First-principles data

zinc-blende ZnSe [F-43m], -2% uniaxial strain along [111] by B3PW91 => theoretical band gap 2.5 eV [measured: unstrained ZnSe (F-43m): band gap 2.58 eV (298 K)]
orthorhombic MgSiO$_{3}$ [No. 44], initial space group Cm by HSE06@PBE => theoretical band gap 6.5 eV [measured: MgSiO3 (enstatite, Pbca): band gap 8.8 eV (300 K, normal-incidence specular reflectance)]
wurtzite CdTe, +0.5% equibiaxial strain in (0001) by PBEsol => theoretical band gap 0.7 eV [measured: CdTe (P63mc): band gap 1.47 eV (film, UV-Vis absorption)]
trigonal ZnGeN$_{2}$ [No. 156], +2.25% equibiaxial strain in (0001), other strain components zero by HSE06 => theoretical band gap 0.3 eV [measured: unstrained ZnGeN2 (orthorhombic, Pna21): band gap 3.3 eV (direct)]
Mn2NiO3 [P-3m1] by HSEsol => theoretical band gap 2.8 eV
tetragonal Bi$_{2}$O$_{2}$Se [No. 139], -0.8% equibiaxial strain in (001) by HSE06@PBE => theoretical band gap 1.3 eV
rhombohedral LaYCF [No. 160] by PBEsol => theoretical band gap 0.0 eV
PbSb2O6-type SrSb2O6 [P-31m], +3% biaxial strain in the (0001) plane by HSE06@PBE => theoretical band gap 3.8 eV [measured: unstrained SrSb2O6 (P-31m): band gap 5.0 eV (powder, optical)]
SrTiN2 [P4/nmm], at 15 GPa by HSE06 => theoretical band gap 1.7 eV [measured: SrTiN2 (P4/nmm) at ambient pressure: band gap 1.63 eV (polycrystal, optical absorption edge)]
tetragonal W$_{5}$Co$_{3}$Pt$_{2}$ [No. 123], +4.5% shear deformation between [001] and [100] by revPBE => theoretical band gap 0.0 eV
trigonal ordered In$_{0.5}$Ga$_{0.5}$P [No. 156], -4.5% equibiaxial strain in (0001) by PBE0 => theoretical band gap 2.2 eV [measured: In0.5Ga0.5P (phase not stated): band gap 1.83 eV (p-type)]
cubic PbTiO$_{3}$ [No. 221] by GW (G₀W₀@PBE) => theoretical band gap 3.1 eV
cuprite-type Ag$_{2}$O by HSE06 => theoretical band gap 1.2 eV [measured: band gap 1.4 eV (direct, approximate)]
trigonal InGaSSe [No. 156], +3% equibiaxial strain in (0001) by LDA => theoretical band gap 0.2 eV
MoSSe, isolated sheet by PBEsol => theoretical band gap 1.7 eV
NaSi [C2/c] by HSE06@PBE => theoretical band gap 1.7 eV
triclinic Mg$_{2}$Cd$_{2}$ZnHgTe$_{6}$ [No. 1], ordered C2 structure with 50% unlike-atom pairs by PBE0 => theoretical band gap 2.3 eV
tetragonal Na$_{2}$CaOF$_{2}$ [No. 123], -1% equibiaxial strain in (001) by PBEsol => theoretical band gap 2.2 eV
elpasolite BiNaCs2F6 by HSE06@PBE => theoretical band gap 6.5 eV
monoclinic Sn$_{7}$ZnO$_{8}$ [No. 8] by HSE06@PBE => theoretical band gap 1.2 eV
monoclinic TaNbO$_{5}$ [No. 12] by PBE0@PBE => theoretical band gap 4.3 eV
cubic CaFCl [No. 216] by HSE06@PBE => theoretical band gap 8.2 eV
monoclinic MnFePd$_{3}$Co$_{3}$ [No. 10], +4.5% equibiaxial strain in (010), other strain components zero by PBEsol => theoretical band gap 0.0 eV
cubic CuAlCr$_{4}$S$_{8}$ [No. 216] by PBE (remark: doubtful: the gap is so narrow that the bands may be crossed or inverted) => theoretical band gap 0.1 eV